crystal & symmetry & case & observed & functional & remark & result \\
\hline
Ag10Zn2AsP & I4/mmm & - & - & PBEsol & - & volume per atom 17.2 Å³ per atom \\
AgAl7 & R-3m & (11-20) surface, 5.7 Å film & - & HSE06 & doubtful & near-Fermi-level density of states (DOS, window half-width ≈ 0.2 eV) 0.363 states/eV per atom \\
YZnRhGe2 & I-4m2 & (100) surface, 4.0 Å film & - & LDA & - & near-Fermi-level density of states (DOS, window half-width ≈ 0.2 eV) 0.508 states/eV per atom \\
Na2PdH6 & Fm-3m & (111) surface, 12.5 Å film & - & HSE06 & - & calculated bandgap energy 4.16 eV \\
Ag5InF8 & I-4 & neutral interstitial F, 28-atom cell, from the pure elements & - & SCAN+rVV10 & doubtful: it includes the strain energy of another functional's geometry & defect formation enthalpy ΔH_f -0.96 eV \\
Ta4Hf3VC6 & P1 & - & - & SevenNet-l3i5 (machine-learned potential) & - & volume per atom 12.9 Å³ per atom \\
Fr8Hg2As3P & Pm & - & - & PET-MAD-S 1.6 (machine-learned potential) & - & compression modulus 15 GPa \\
MnFe4PtNi2 & Cm & (010) surface, 4.1 Å film & - & PBEsol & - & surface energy per unit area 2.41 J m-2 \\
V3Al2C & P4132 & - & - & PBEsol & - & formation energy from the elements -0.43 eV atom⁻¹ \\
CoSn4 & Ccce & - & - & LAK & doubtful & near-Fermi-level density of states (DOS, window half-width ≈ 0.4 eV) 0.421 states/eV per atom \\
PbSnTe2 & R3m & - & - & HSE06 & - & unit-cell parameter a 4.446 Å; unit-cell parameter c 24.45 Å; ρ 6.917 g/cm^3; mean NN distance 3.064 Å; shortest interatomic contact 3.031 Å \\
Cd3ZnSeTe3 & Pm & - & - & HSE06 & - & calculated max. energy gap near E_F 1.531 eV; calculated E_LUMO − E_HOMO 1.531 eV \\
La2GeI2 & P-3m1 & - & volume = 37.29 Å³/atom (diffraction) & rVV10 & - & volume per atom 38.1 Å³ per atom \\
CaScSe2 & R-3m & (10-10) surface, 6.8 Å film & - & r²SCAN+SOC & doubtful: it includes the strain energy of another functional's geometry & surface energy per unit area 1.08 J m-2 \\
Mg2LaSnGe & I4mm & (100) surface, 8.8 Å film & - & LDA & - & work function φ 3.82 eV \\
Ge3Se4 & C2/m & (110) surface, 10.7 Å film & - & LDA & doubtful: it includes the strain energy of another functional's geometry & surface energy per unit area 0.37 J m-2 \\